Calculated properties

Calculations on HfTiZnCu in P4mm (in the unit cell of HfTiAuCu) with MS2 yield a density of electronic states g(E) within roughly 0.2 eV on either side of the Fermi level of 0.381 states/eV per atom and a Fermi velocity averaged over the Fermi surface of 4.569 10⁵ m/s.
Calculations on MgYLu<sub>2</sub>O in P4/mmm (in the unit cell of MgYSc<sub>2</sub>O) with vdW-DF-cx yield a density of electronic states g(E) within roughly 0.2 eV on either side of the Fermi level of 0.590 states/eV per atom.
Calculations on Ti<sub>6</sub>ZnAs<sub>2</sub> in P-62m with HSE06 yield a density of electronic states g(E) within roughly 0.2 eV on either side of the Fermi level of 0.539 states/eV per atom, an isotropic shear modulus μ (Hill approximation) of 80.68 GPa, a Hill-averaged Young's modulus of 204.2 GPa, a C<sub>11</sub> of 264.9 GPa, a C<sub>12</sub> of 95.15 GPa and a C<sub>13</sub> of 104.7 GPa.
Calculations on AuCd-type MoPt ([010]–[001] shear strain: +2.4%) with PBEsol yield a density of electronic states g(E) within roughly 0.2 eV on either side of the Fermi level of 0.734 states/eV per atom, a Fermi velocity averaged over the Fermi surface of 3.726 10⁵ m/s, a strain energy per atom of 3.785 meV atom⁻¹ and a tangential stress of 3.372 GPa.
Calculations on V<sub>4</sub>SiC<sub>2</sub>S in P-6m2 (in the unit cell of Ti<sub>4</sub>SiC<sub>2</sub>S) with PBEsol yield a density of electronic states g(E) within roughly 0.2 eV on either side of the Fermi level of 0.778 states/eV per atom.
Calculations on ordered SnS0.5Se0.5Te in P3m1 (biaxial ε_∥ = +1%, (0001) plane) with optB86b-vdW yield a density of electronic states g(E) within roughly 0.2 eV on either side of the Fermi level of 0.363 states/eV per atom.
With HSEsol, we obtain for HfZrCu4 in F-43m a density of electronic states g(E) within roughly 0.2 eV on either side of the Fermi level of 0.609 states/eV per atom.
With OFR2, we obtain for W5MoSi2 in P-4m2 a density of electronic states g(E) within roughly 0.2 eV on either side of the Fermi level of 0.443 states/eV per atom.
With mBEEF, we obtain for Co<sub>3</sub>PdGeSi<sub>3</sub> in R3 a density of electronic states g(E) within roughly 0.2 eV on either side of the Fermi level of 0.425 states/eV per atom.
With PBEsol, we obtain for WCo2 in Cmcm a density of electronic states g(E) within roughly 0.2 eV on either side of the Fermi level of 1.020 states/eV per atom.
With r2SCAN+rVV10, we obtain for CoTeI in Pmmn (ε_[100] = +1.6%, uniaxial) a density of electronic states g(E) within roughly 0.2 eV on either side of the Fermi level of 0.336 states/eV per atom, a strain energy per atom of 2.419 meV atom⁻¹ and a uniaxial normal stress (compression negative) of 1.862 GPa.
With HSE12s+SOC, we obtain for La<sub>2</sub>Ru<sub>4</sub>ZnSn<sub>3</sub> in P-4m2 a density of electronic states g(E) within roughly 0.2 eV on either side of the Fermi level of 0.359 states/eV per atom.
With HSE06, we obtain for CaAg<sub>4</sub>P<sub>2</sub> in Cmmm (-0.8% (001) biaxial strain) a density of electronic states g(E) within roughly 0.2 eV on either side of the Fermi level of 0.186 states/eV per atom, a strain energy per atom of 1.011 meV atom⁻¹ and a mean in-plane stress σ<sub>∥</sub> (positive = tensile) of -1.209 GPa.
With WC, we obtain for fcc Pd (+1.6% (110) biaxial strain) a density of electronic states g(E) within roughly 0.2 eV on either side of the Fermi level of 2.287 states/eV per atom, a Fermi velocity averaged over the Fermi surface of 2.870 10⁵ m/s, a directionally averaged bare plasma frequency of 7.220 eV and a product of resistivity and electron mean free path, averaged over directions of 4.258 10⁻¹⁶ Ω m². In the lab, unstrained Pd (Fm-3m) shows a plasma energy of 5.46 eV (Drude fit by eye to infrared optical constants).
Calculations on SrCaPt<sub>2</sub>Ga<sub>4</sub> in Amm2 with OFR2 yield a density of electronic states g(E) within roughly 0.2 eV on either side of the Fermi level of 0.427 states/eV per atom.
Calculations on AlB2-type ZrB2 in P6/mmm (-1% biaxial strain in the (10-10) plane) with SCAN yield a density of electronic states g(E) within roughly 0.2 eV on either side of the Fermi level of 0.098 states/eV per atom, a strain energy per atom of 3.972 meV atom⁻¹ and a mean in-plane stress σ<sub>∥</sub> (positive = tensile) of -6.402 GPa.